DFT results

Calculations on Al₃GaTlO₈ [Cm] with r2SCAN meta-GGA (remark: doubtful: the average over energy may be far from the value at the Fermi level itself, and can even change the other way) yield a density of states within about 0.4 eV of the Fermi level of 0.421 states/eV per atom.
With optB88-vdW, we obtain for SnNi₃ [Fm3̄m] a density of states within about 0.2 eV of the Fermi level of 0.712 states/eV per atom and a mean Fermi velocity of 4.640 10⁵ m/s.
Calculations on In₃BP₂As₂ [Cmm2] with PET-OMat-S (machine-learned potential) yield a formation energy of -0.05 eV/atom.
With r2SCAN meta-GGA, we obtain for Cu2HgSnS4 [I-42m] (-2% biaxial strain in the (001) plane) a volume of 21.0 Å³/atom.
Calculations on Ga₂In₅Sb₇ [R3m] with MACE-MPA-0 (machine-learned potential) yield a bulk modulus of 43 GPa.
With TPSSh, we obtain for ordered Cd₀.₅Mg₀.₅Se [Cmc2₁] a calculated band gap of 1.34 eV.
Calculations on Cs₂SiH₆ [Fm3̄m] (+2% uniaxial strain along [001], other dimensions held) with r2SCAN meta-GGA yield an electron effective mass of 0.44 m_e.
Calculations on monoclinic magnesium tungsten oxide (-0.5% uniaxial strain along [010]) with PET-OMAD-S+D3(BJ) (machine-learned potential) yield a volume of 10.7 Å³/atom. Measurements on unstrained MgWO4 (P2/c) find a volume of 10.98 Å³/atom (diffraction).
Calculations on C₁₄H₁₄N₄O₄ [P1̄] (at 2 GPa) with r²SCAN+rVV10 yield a calculated smallest direct gap of 1.890 eV.
With r2SCAN meta-GGA, we obtain for Ag2CuAl5 [Cmmm] a density of states within about 0.2 eV of the Fermi level of 0.320 states/eV per atom.
Calculations on ordered In₀.₂₅Ga₀.₇₅P [P4̄m2] (on the lattice of InAl3P4) with HSE06 hybrid DFT yield a calculated band gap of 2.20 eV.
With MACE-MPA-0 (machine-learned potential), we obtain for AlVLa₂O₆ [P4/mmm] an elastic constant C44 of 90.58 GPa, a Poisson's ratio (Hill average) of 0.298, a longitudinal speed of sound in a polycrystal of 6.835 km/s, a transverse speed of sound in a polycrystal of 3.667 km/s and an elastic Debye temperature of 536.7 K.
Calculations on SO2 [Aea2] (at 0.5 GPa) with r2SCAN meta-GGA yield a hole mass (harmonic mean over directions) of 1.960 m_e.
With r2SCAN meta-GGA, we obtain for Hf₆NO [R3̄] a volume of 17.2 Å³/atom.
With WC, we obtain for KAsTi₂O₆ [Amm2] (at 6 GPa) a hole mass (harmonic mean over directions) of 1.590 m_e.
With GGA-PBEsol, we obtain for Ta3Mn8Cd [P3m1] a formation energy of -0.16 eV/atom.